Calculated properties

In experiments on unstrained SiC (R3m), the volume is 10.35 Å³/atom (diffraction).
Task: estimate the PET-OMat-S+D3(BJ) (machine-learned potential) result for 87R-SiC (-2.4% biaxial strain in the (11-20) plane).
Answer: average volume per atom 9.9 Å³ per atom